{"compound": "Y₃LuO₆ (yttrium lutetium oxide)", "space_group": "R3", "system": "under biaxial strain of +3.6% in the (0001) plane", "method": "SevenNet-0 (machine-learned potential)", "strain energy Es [meV atom⁻¹]": 32.34, "average in-plane stress (σxx + σyy)/2 (tensile > 0) [GPa]": 9.766}
{"compound": "β-Ga2Se3", "space_group": "Cc", "method": "LDA", "cell volume per atom [Å³ per atom]": 24, "experiment": "volume = 24.56 Å³/atom (diffraction)"}
{"compound": "Mn-Ni compound MnNi", "space_group": "R-3m", "method": "PBEsol", "remark": "doubtful", "average DOS within approximately ±0.2 eV of the Fermi level [states/eV per atom]": 1.664, "Fermi-surface average of vF [10⁵ m/s]": 2.760}
{"compound": "LaBiSc₂O₆ (lanthanum bismuth scandium oxide)", "space_group": "P-3m1", "method": "SevenNet-0 (machine-learned potential)", "G_VRH [GPa]": 51.86, "VRH Young's modulus [GPa]": 138.8, "second-order elastic constant C11 [GPa]": 211.6, "second-order elastic constant C12 [GPa]": 126.2, "second-order elastic constant C13 [GPa]": 105.0, "second-order elastic constant C33 [GPa]": 193.3}
{"compound": "Pb₂BiNbO₆ (lead bismuth niobium oxide)", "space_group": "Amm2", "system": "+2% uniaxial deformation along [001], cell otherwise fixed", "method": "PBE", "average nearest-neighbor distance ⟨dNN⟩ [Å]": 2.067, "shortest Nb–X distance (X in the first shell) [Å]": 1.826, "longest center-to-vertex distance in the Nb coordination polyhedron [Å]": 1.924}
{"compound": "RbBiSe₂ (rubidium bismuth selenide)", "space_group": "R-3m", "method": "PBE", "electron effective mass [mₑ]": 0.18}
{"compound": "Cr₂MoO₉ (chromium molybdenum oxide)", "space_group": "Cmmm", "method": "PET-OMat-S (machine-learned potential)", "remark": "without LO-TO splitting", "highest optical phonon frequency at Γ [cm⁻¹]": 678}
{"compound": "WMo3", "space_group": "C2/m", "system": "Immm order", "method": "PET-OMat-S (machine-learned potential)", "cell volume per atom [Å³ per atom]": 16}
{"compound": "ordered Ge₀.₁₂₅Si₀.₈₇₅", "space_group": "Pm", "system": "-1.2% axial strain in the [001] direction", "method": "PET-MAD-S 1.6 (machine-learned potential)", "strain energy Es [meV atom⁻¹]": 1.300, "applied uniaxial stress (σ > 0 for tension) [GPa]": -1.716}
{"compound": "Fe₃NiC (iron nickel carbide)", "space_group": "Pm-3m", "method": "PBEsol", "remark": "doubtful", "net magnetic moment μ [μ_B/atom]": 1.2}
{"compound": "PIN", "space_group": "Amm2", "method": "MACE-MPA-0 (machine-learned potential)", "min. optical phonon freq. at Γ (imag. as negative) [cm⁻¹]": 44.84}
{"compound": "WSSe", "space_group": "R3m", "method": "optB88-vdW", "theoretical lowest direct band-gap energy E_dir [eV]": 1.666, "experiment": "WSSe (alloy, P63/mmc): optical gap = 1.77 eV (1 layer, micro-photoluminescence peak)"}
{"compound": "CdHgCu₂S₄ (cadmium mercury copper sulfide)", "space_group": "P3m1", "method": "optB88-vdW", "average DOS within approximately ±0.2 eV of the Fermi level [states/eV per atom]": 0.591}
{"compound": "TiCo₆Ge₄Si₂", "space_group": "P-6m2", "method": "AM05", "cell volume per atom [Å³ per atom]": 12}
{"compound": "HfSn₂SiO₈", "space_group": "Cmmm", "system": "under biaxial strain of +1.5% in the (001) plane", "method": "HSE06@PBE", "theoretical lowest direct band-gap energy E_dir [eV]": 3.882}
{"compound": "ordered Ge₀.₂₅Si₀.₇₅", "space_group": "P3m1", "system": "under biaxial strain of -1.2% in the (0001) plane", "method": "PBE", "remark": "without LO-TO splitting", "highest optical phonon frequency at Γ [cm⁻¹]": 497, "experiment": "Ge0.25Si0.75 (diamond-type random alloy, Fd-3m): highest zone-centre phonon = 502 cm⁻¹ (film, 300 K, Raman scattering)"}
{"compound": "CuIn4GaS8", "space_group": "F-43m", "system": "-1% biaxial strain in the (111) plane", "method": "LDA", "cell volume per atom [Å³ per atom]": 20}
{"compound": "ordered CdS₀.₅Se₀.₅", "space_group": "P-4m2", "system": "P-4m2 site ordering, fraction of unlike pairs = 33%", "method": "SCAN", "theoretical band gap [eV]": 1.1}
{"compound": "In3Ga5N8", "space_group": "Pm", "system": "+1% biaxial strain in the (001) plane", "method": "PBEsol", "longest center-to-vertex distance in the In coordination polyhedron [Å]": 2.179, "εzz (z normal to the (001) plane) [%]": -0.734}
{"compound": "Ga₂AlSb₃ (gallium aluminum antimonide)", "space_group": "P3m1", "method": "HSE06@PBE", "theoretical band gap [eV]": 0.9}
{"compound": "beta-Si3N4", "space_group": "P63/m", "system": "-0.8% biaxial strain in the (10-10) plane", "method": "HSE06@PBE", "theoretical band gap [eV]": 5.9, "experiment": "unstrained Si3N4 (amorphous): band gap = 5.0 eV (approximate value)"}
{"compound": "beta-quartz GeO2", "space_group": "P6222", "method": "PBE", "cell volume per atom [Å³ per atom]": 17, "experiment": "GeO2 (P42/mnm): volume = 9.26 Å³/atom (diffraction)"}
{"compound": "Ag₂VNbO₆ (silver vanadium niobium oxide)", "space_group": "R3", "method": "PET-OMat-S (machine-learned potential)", "G_VRH [GPa]": 15.80, "VRH Young's modulus [GPa]": 45.06, "second-order elastic constant C11 [GPa]": 163.5, "second-order elastic constant C12 [GPa]": 93.28, "second-order elastic constant C13 [GPa]": 62.73, "second-order elastic constant C33 [GPa]": 153.2}
{"compound": "wurtzite CdTe", "space_group": "P63mc", "system": "-0.8% biaxial strain in the (0001) plane", "method": "HSE06@PBE", "theoretical lowest direct band-gap energy E_dir [eV]": 1.533, "experiment": "CdTe (P63mc): band gap = 1.47 eV (film, UV-Vis absorption)"}